Compound; Symmetry; Case; Method; Remark; top zone-centre optical mode [cm^-1]; measured
HfSSe; C2/m; -; r²SCAN+rVV10; without LO-TO splitting; 315; -
Al6P2As3Sb; Cm; -; GFN1-xTB (tight binding); without LO-TO splitting; 413; -
ordered Ba0.5Sr0.5ZrO3; Amm2; -; SevenNet-0+D3(BJ) (machine-learned potential); without LO-TO splitting; 758; -
ordered AlP0.8Sb0.2; I-4; -; DFT-PBEsol; without LO-TO splitting; 425; -
Ge2ZrTiO6; Fm-3m; -; DFT-PBEsol; without LO-TO splitting; 888; -
half-Heusler ZrCoBi; -; -1.5% uniaxial strain along [001], other dimensions held; MACE-MPA-0 (machine-learned potential); without LO-TO splitting; 231; -
hexagonal-diamond Ge; P63/mmc; +1% uniaxial strain along [11-20]; rev-vdW-DF2; without LO-TO splitting; 268; unstrained Ge (4-layer polytype, P63/mmc): highest zone-centre phonon 299 cm⁻¹ (powder, Raman)
ordered Hf0.5Ti0.5O2; Pmc2_1; +0.75% biaxial strain in the (100) plane; DFT (r2SCAN); without LO-TO splitting; 977; -
ThGa2; I41/amd; -0.8% biaxial strain in the (001) plane; DFT-PBEsol; without LO-TO splitting; 269; -
CoPt; Pm-3m; -; EAM (force field); without LO-TO splitting; 225; -
CrTiVN3; P-3m1; -; PET-OMat-S (machine-learned potential); without LO-TO splitting; 581; -
cinnabar (HgS); -; -1.5% biaxial strain in the (10-10) plane; PBEsol+D3(BJ); without LO-TO splitting; 313; unstrained HgS (P3121): highest zone-centre phonon 342 cm⁻¹ (Raman and infrared spectroscopy)
LaFePtSn2; I-4m2; -; MACE-MPA-0 (machine-learned potential); without LO-TO splitting; 181; -
zinc-blende AlAs; -; -1% biaxial strain in the (001) plane; DFT (r2SCAN); without LO-TO splitting; 365; unstrained AlAs (zinc blende, F-43m): highest zone-centre phonon 363 cm⁻¹ (Raman)
trigonal Te; -; +1.5% biaxial strain in the (0001) plane; PET-OMat-S+D3(BJ) (machine-learned potential); without LO-TO splitting; 127; unstrained Te (hexagonal (trigonal) tellurium, P3121): highest zone-centre phonon 141.1 cm⁻¹ (Raman)
MoS2; -; nanosheet, on the lattice of MoSe2; PET-OMat-S (machine-learned potential); without LO-TO splitting; 437; -
SbAsP2; P1; -; MACE-MPA-0+D3(BJ) (machine-learned potential); without LO-TO splitting; 275; -
chalcopyrite ZnSnAs2; I-42d; at 3 GPa; PET-OMat-S (machine-learned potential); without LO-TO splitting; 246; -
LiHTe; Pmc21; -; DFT-PBE; without LO-TO splitting; 2057; -
Ga2AlSb3; Imm2; +3% uniaxial strain along [100]; DFT-PBE; without LO-TO splitting; 296; -
ordered Sn0.5Si0.5Pb2; P3m1; -; MACE-MPA-0 (machine-learned potential); without LO-TO splitting; 261; -
GaCu2Zn; P4/mmm; -; DFT-PBE; without LO-TO splitting; 203; -
Sn2PbSeTe2; P3m1; -; DFT-PBEsol; without LO-TO splitting; 141; -
PbFCl-type YOCl; -; -; DFT-PBEsol; without LO-TO splitting; 521; -
ordered Cd0.5Hg0.5S; P-4m2; -2.25% biaxial strain in the (001) plane; MACE-MPA-0 (machine-learned potential); without LO-TO splitting; 266; -
3C-SiC; F-43m; +1% biaxial strain in the (001) plane, other dimensions held; DFT-PBE; without LO-TO splitting; 758; unstrained SiC (3C (zinc blende), F-43m): highest zone-centre phonon 797.5 cm⁻¹ (292 K, FTIR reflectance)
Fe2CoPd; P4/mmm; -; EAM (force field); without LO-TO splitting; 258; -
ordered ZnS0.5Se0.5; P-4m2; -1% biaxial strain in the (001) plane; DFT-PBE; without LO-TO splitting; 274; -
CuCoAl; Pmmm; -; DFT-PBEsol; without LO-TO splitting; 429; -
YPbPS; P4/mmm; -1.2% biaxial strain in the (001) plane; SevenNet-0 (machine-learned potential); without LO-TO splitting; 212; -
Pb2ScTaO6; Pmm2; -; MACE-MPA-0 (machine-learned potential); without LO-TO splitting; 704; Pb2ScTaO6 (Fm-3m): highest zone-centre phonon 830 cm⁻¹ (Raman scattering)
ordered Cd0.25Zn0.75Se0.75Te0.25; Pmm2; -; Stillinger-Weber (force field); without LO-TO splitting; 319; -